With PBEsol, we obtain for a neutral Cu vacancy in Na2Cu2TeO6 (C2/m) (33-atom cell, from the pure elements) a defect formation energy of 1.5 eV.
Calculations on InAgTe2 (R3m) with PBE yield a mean atomic volume of 35 A^3/atom. Measurements on InAgTe2 (I-42d) find a volume of 33.02 Å³/atom (diffraction).
Calculations on Bi4NaO6I (P6/mmm) with PBE (remark: doubtful) yield a directional harmonic mean hole mass ⟨1/mh*⟩⁻¹ of 1.481 m₀.
Calculations on the (100) surface of CoPtNi (P4/nmm) (5.3 Å film) with PBE yield a WF of 5.0 eV.
Calculations on In_Al (site 4 of 5) in Al5GaAs6 (P3m1) (1 in 15) with B3LYP yield a theoretical largest energy gap near the Fermi level of 2.225 eV and a theoretical electronic gap between occupied and empty levels of 2.225 eV.
With r2SCAN+rVV10, we obtain for the (110) face of Mg2SSe (P4/mmm) (5.3 Å film) an electron affinity of 2.5 eV.
Calculations on V_Si^0 (site 1 of 2) in GeSi3O8 (C2/m) (36-atom cell, from the pure elements) with SevenNet-l3i5 (machine-learned potential) yield a defect formation energy of 14.0 eV.
Calculations on PbCaB4C4 (I422) with PBE yield a directional harmonic mean hole mass ⟨1/mh*⟩⁻¹ of 0.434 m₀, a Voigt–Reuss–Hill shear modulus of 72.57 GPa, a VRH-averaged elastic modulus E of 183.2 GPa, a maximum zone-centre phonon frequency ω_max of the modelled cell of 1275 cm⁻¹, a νH of 0.262 and a longitudinal wave velocity of the polycrystalline aggregate of 6.849 km s⁻¹.
With PBE, we obtain for a neutral As-on-P antisite (site 2 of 3) in In5P3AsSb (Cm) (30-atom cell, from the pure elements) a defect formation energy of -0.1 eV.
With r²SCAN, we obtain for Pb2SbAs3O12 (P312) (remark: doubtful: it includes the strain energy of another functional's geometry) a ΔEf of -1.5 eV per atom.
Calculations on a slab cut parallel to the (111) plane of Rh (about 11 Å thick, with Au for the outermost Rh) with RPBE yield an electronic DOS in a window of about ±0.2 eV centered on the Fermi energy of 1.204 states/eV per atom.
Calculations on AlScN2 (P4/mmm) with SevenNet-0 (machine-learned potential) yield a Debye temperature (elastic) of 899.7 K.
Calculations on Mo2WNb (Cmmm) with PBE yield an electronic DOS in a window of about ±0.2 eV centered on the Fermi energy of 0.446 states/eV per atom and a mean Fermi velocity ⟨vF⟩ of 7.513 10⁵ m/s.
With PET-OMat-S (machine-learned potential), we obtain for NbTi2HfN4 (C2/m) a ΔEf of -1.6 eV per atom.
With PBEsol, we obtain for GaH3 (Fd-3m) a crystal density of 2.479 g/cm³, a mean nearest-neighbour distance of 1.738 angstrom, a lattice parameter a of 9.203 angstrom and a mean Ga–neighbor distance (6 nearest neighbors) of 1.738 angstrom.
Calculations on TiHf2N3 (C2/m) with PBEsol yield a lattice parameter a of 13.62 angstrom, a unit-cell parameter b of 3.124 angstrom, a length of lattice vector c of 6.233 angstrom, a crystal density of 11.51 g/cm³, a mean nearest-neighbour distance of 2.168 angstrom and a conventional unit-cell parameter β of 103.4 °.
Calculations on a neutral Te-on-Ge antisite (site 2 of 2) in SnGe2SeTe2 (Cm) (24-atom cell) with r²SCAN yield an avg. 1NN radial relaxation around the defect (+ outward, − inward) of 0.144 angstrom and a largest atomic shift in the host crystal of 0.811 angstrom.
With PBEsol, we obtain for the (001) face of SnCuAg (I4/mmm) (19.2 Å film) a WF of 4.3 eV.
Calculations on the (010) face of Ni2PAs (C2/m) (8.7 Å film) with PET-OMat-S (machine-learned potential) yield a surface energy of 1.0 J/m^2.
With HSEsol, we obtain for In4Ga4As6SbP (Pm) (remark: doubtful: it includes the strain energy of another functional's geometry) an enthalpy of mixing ΔH_mix from the R3m end members In2Ga2As3Sb and In2Ga2As3P of 7.664 meV atom⁻¹.
Calculations on C_N^0 in Ti2CN (R-3m) (28-atom cell) with PBE yield an avg. 1NN radial relaxation around the defect (+ outward, − inward) of -0.006 angstrom and a largest atomic shift in the host crystal of 0.011 angstrom.
With PBE, we obtain for the (010) face of WTi (Cmmm) (9.1 Å film) an electronic DOS in a window of about ±0.2 eV centered on the Fermi energy of 1.487 states/eV per atom.
Calculations on B_C in Si3C (C2/m) (25% B) with r²SCAN yield a lattice parameter a of 11.82 angstrom, a unit-cell parameter b of 3.378 angstrom, a length of lattice vector c of 6.148 angstrom, an average distance from the dopant site to its nearest neighbor of 1.694 angstrom and a relative change in mean atomic volume of 0.636 %.
With MS2, we obtain for LaYTa2O8 (P2) (remark: doubtful: it includes the strain energy of another functional's geometry) a ΔEf of -3.4 eV per atom.
With PBE+D2, we obtain for the (11-20) face of Al2CS (R3m) (13.8 Å film) a valence band maximum below the vacuum level of 4.7 eV.
Calculations on a neutral S vacancy (site 5 of 5) in CdZn5S5Se (P3m1) (36-atom cell, from the pure elements) with PBE yield a defect formation energy of 1.9 eV.
With r²SCAN, we obtain for the (11-20) surface of Ti4C3N (R-3m) (6.0 Å film) a WF of 3.5 eV.
Calculations on CsCl-type CsH with PBE0@PBE yield a theoretical largest energy gap near the Fermi level of 4.213 eV and a theoretical electronic gap between occupied and empty levels of 4.213 eV. In the lab, CsH (Fm-3m) shows a band gap of 4.4 eV (at zero pressure).
With PBEsol, we obtain for a vanadium-on-titanium substitution in TiHfPbSrO6 (I-4) (1 in 4) a lattice parameter a of 5.608 angstrom, a length of lattice vector c of 8.061 angstrom, an average nearest-neighbor distance at the 6-coordinate dopant site of 1.930 angstrom and a relative change in mean atomic volume of -0.561 %.
Calculations on In4AlGaN6 (Cm) with PBE yield a crystal density of 6.204 g/cm³, a mean nearest-neighbour distance of 2.034 angstrom, a lattice parameter a of 12.71 angstrom, a unit-cell parameter b of 3.424 angstrom, a length of lattice vector c of 8.147 angstrom and a conventional unit-cell parameter β of 104.8 °.
Calculations on a neutral Hf interstitial in BaHfO2S (P4mm) (30-atom cell, from the pure elements) with r²SCAN (remark: doubtful: it includes the strain energy of another functional's geometry) yield a defect formation energy of 3.5 eV.
With PBEsol, we obtain for CdMgSeS (Cm) a crystal density of 4.062 g/cm³, a mean nearest-neighbour distance of 2.509 angstrom, a lattice parameter a of 15.27 angstrom, a unit-cell parameter b of 4.170 angstrom, a length of lattice vector c of 7.215 angstrom and a conventional unit-cell parameter β of 118.2 °.